evGW@r2SCAN run on BaAg2SnS4 (I222), -2.4% uniaxial strain along [010] finished: calculated smallest direct gap = 2.559 eV
r2SCAN run on rock-salt AlN, -1.5% biaxial strain in (111), no Poisson relaxation finished: calculated smallest direct gap = 6.995 eV [measured: AlN (F-43m): smallest direct gap 5.93 eV (film, spectroscopic ellipsometry)]
r2SCAN+D3(BJ) run on Sn3ZnO4 (#38), under biaxial strain of -1% in the (001) plane finished: calculated smallest direct gap = 2.330 eV
r2SCAN+SOC run on B3Al2As4Sb (R3m) finished: calculated smallest direct gap = 0.353 eV
M06 run on CdIn2PbO6 (R-3) finished: calculated smallest direct gap = 2.048 eV
DD-PBE0 run on BaScAgS2Se (Cmcm), at 3 GPa finished: calculated smallest direct gap = 2.083 eV
LDA run on Al2B6N5P3 (#156) finished: calculated smallest direct gap = 1.019 eV
r2SCAN0 run on NaAu3ZrTe4 (#215) finished: calculated smallest direct gap = 2.452 eV